How well do first-principles methods describe UBi2 (P4/nmm)?

Volume: calculated: r2SCAN 30.99 Å³/atom; r2SCAN+rVV10 30.35 Å³/atom | expt.: 29.33 Å³/atom (diffraction)
Formation energy: calculated: r2SCAN -0.295 eV/atom; r2SCAN+rVV10 -0.271 eV/atom | expt.: -102.5 kJ/mol, or -0.3541 eV/atom (formation enthalpy, 298 K); -102 kJ/mol, or -0.354 eV/atom (formation enthalpy, 298 K)
Density: calculated: r2SCAN 11.72 g/cm³; r2SCAN+rVV10 11.96 g/cm³ | expt.: 12.38 g/cm³ (tetragonal)